Calculated properties

When normal spinel magnesium gallate (biaxially strained by -1% in the (001) plane) is calculated with DFT-PBE, the electron effective mass is 0.28 m_e.

When Fe₂Ni₄GeSi in No. 123 is calculated with DFT (LDA), the formation energy is -0.3 eV/atom.

We ran GFN1-xTB (tight binding) on β-tin Ge in I41/amd and found that its density of states within about 0.2 eV of the Fermi level is 0.407 states/eV per atom, its mean Fermi velocity is 12.69 10⁵ m/s and its energy relative to the diamond structure is 457.9 meV/atom.

We ran HSE06@PBE on Cd₅ZnSe₆ in No. 146 and found that its calculated band gap is 1.4 eV.

When K₂MgSnO₄ in No. 216 is calculated with DFT-PBE, the lattice constant a is 8.886 Å, the density is 2.700 g/cm³ and the mean distance to the nearest neighbour is 2.355 Å.

When InGa₂N₃ in No. 119 (ε = +2% along [001], all other strain components zero) is calculated with PBE0@PBE, the calculated band gap is 2.3 eV.

We ran PBE+D3 on Cu₂In₂S₃Se in No. 5 (under biaxial strain of -1.5% in the (001) plane, other dimensions fixed) and found that its energy relative to the unstrained cell is 5.603 meV/atom and its mean in-plane stress, positive in tension is -2.553 GPa.

Experimentally, WN (phase not stated) has a Young's modulus of 390 GPa (single crystal). When tungsten mononitride in No. 186 is calculated with DFT (r2SCAN), the density of states within about 0.2 eV of the Fermi level is 0.657 states/eV per atom, the mean Fermi velocity is 4.097 10⁵ m/s, the shear modulus (Hill average) is 68.18 GPa, the Young's modulus (Hill average) is 191.0 GPa, the elastic constant C11 is 362.1 GPa and the elastic constant C12 is 272.7 GPa.

When Ni₅S₈ in No. 12 is calculated with DFT (r2SCAN), the density of states within about 0.4 eV of the Fermi level is 0.542 states/eV per atom.

We ran DFT (LDA) on chromium diselenide in No. 194 (biaxially strained by +2% in the (0001) plane) and found that its energy relative to the unstrained cell is 9.672 meV/atom and its mean in-plane stress, positive in tension is 4.233 GPa.

We ran DFT-PBE on NbAsI in No. 8 (uniaxial strain ε = -3% along [100]) and found that its density of states within about 0.2 eV of the Fermi level is 0.592 states/eV per atom, its energy relative to the unstrained cell is 2.744 meV/atom and its uniaxial stress, positive in tension is 0.023 GPa.

We ran DFT-PBEsol on HfWCSi in R3m and found that its formation energy is -0.4 eV/atom.

When CaPd2PAs in P4mm is calculated with SevenNet-l3i5 (machine-learned potential), the lowest optical phonon at the zone centre (negative if imaginary) is 62.89 cm⁻¹.

We ran DFT (LDA) on CdSnO2 in P4/nmm and found that its volume is 16 Å³/atom.

As measured, unstrained SiC (F-43m) has a volume of 10.35 Å³/atom (diffraction). We ran SCAN on 3C-silicon carbide (biaxially strained by +0.5% in the (001) plane) and found that its volume is 10 Å³/atom.

When Pd (Fm-3m) at ambient pressure is measured, the plasma energy is 5.5 eV. When palladium in No. 225 (P = 7.5 GPa) is calculated with PBE+SOC, the density of states within about 0.2 eV of the Fermi level is 1.967 states/eV per atom, the mean Fermi velocity is 3.041 10⁵ m/s, the Drude plasma energy (mean over directions) is 7.446 eV and the resistivity times mean free path, ρλ (mean over directions) is 4.129 10⁻¹⁶ Ω m².

As measured, unstrained Se (hexagonal, P3121) has a band gap of 1.74 eV (300 K, direct). We ran DFT (LDA) on trigonal Se in P3221 (+2.4% biaxial strain in the (0001) plane) and found that its calculated band gap is 0.6 eV.

When KMgScN₂ in No. 115 (ε = +2.4% along [001], all other strain components zero) is calculated with DFT-PBEsol, the mean distance to the nearest neighbour is 2.306 Å, the shortest distance from Mg to its first shell of neighbours is 2.121 Å and the longest distance from Mg to its first shell of neighbours is 2.121 Å.

We ran DFT-PBEsol on RuRhCo2Al4 in Pmm2 and found that its longest distance from Rh to its first shell of neighbours is 2.969 Å.

When HfTi₄C₂N₃ in No. 44 (biaxially strained by -1% in the (001) plane) is calculated with DFT-PBE, the longest distance from Ti to its first shell of neighbours is 2.244 Å and the strain normal to the (001) plane is 0.560 %.

In experiments on BiFeO3 (perovskite), the saturation moment per atom is 0.01 μB (in a saturating field, 5 K, weak ferromagnetism of canted antiferromagnet, epitaxial film, SQUID magnetometry). We ran DFT-PBEsol on BFO in No. 160 (P = 4 GPa) and found that its magnetic moment is 0.5 μB/atom.

When SnBi₂P₂I₂ in No. 160 (P = 3 GPa) is calculated with PBE+D3(BJ), the change in volume is -6.374 %.

When GaAlNP in No. 26 (biaxially strained by -0.75% in the (001) plane) is calculated with RPBE+D3, the volume is 15 Å³/atom.

Experiment gives Ba2YTaO6 (Fm-3m) a band gap of 4.6 eV (powder, diffuse reflectance). When cubic barium yttrium tantalate is calculated with DFT-PBEsol, the calculated band gap is 3.4 eV.

When Pb2AlBiO6 in Fm-3m is calculated with HSE06@PBE, the calculated band gap is 1.7 eV.

When Pb2HfZrO6 in R3m (+1.2% biaxial strain in the (11-20) plane) is calculated with DFT-PBE, the lattice constant a is 5.947 Å, the lattice constant c is 14.90 Å, the density is 8.605 g/cm³, the mean distance to the nearest neighbour is 2.127 Å, the shortest distance from Zr to its first shell of neighbours is 2.050 Å and the longest distance from Zr to its first shell of neighbours is 2.243 Å.

When 2H-ScCuO₂ in No. 194 (biaxially strained by +2.4% in the (101̄0) plane) is calculated with rigid-ion Morse (force field), the lowest optical phonon at the zone centre (negative if imaginary) is 31.41 cm⁻¹.

Experiment gives LiBO2 (P21/c) an optical gap of 7.56 eV (vacuum-UV transmission cutoff). We ran DFT-PBEsol on LiBO2 in P21/c and found that its calculated smallest direct gap is 5.519 eV.

We ran DFT (LDA) on YLuAl2O6 in I-42m (on the lattice of LaLuAl2O6) and found that its hole mass (harmonic mean over directions) is 0.981 m_e.

When MnCoNi₆ in No. 123 (under biaxial strain of +4.5% in the (001) plane, other dimensions fixed) is calculated with DFT-PBE, the density of states within about 0.2 eV of the Fermi level is 1.218 states/eV per atom, the spin polarisation near the Fermi level is -69.09 %, the largest spin moment on one atom is 3.510 μB, the energy relative to the unstrained cell is 51.27 meV/atom and the mean in-plane stress, positive in tension is 14.55 GPa.

When gray antimony (Sb) (under biaxial strain of +2.25% in the (112̄0) plane, other dimensions fixed) is calculated with DFT-PBE, the mean in-plane stress, positive in tension is 1.578 GPa.

We ran rev-vdW-DF2 on zirconium silicon telluride in No. 129 (remark: without LO-TO splitting) and found that its highest zone-center phonon is 328 cm-1.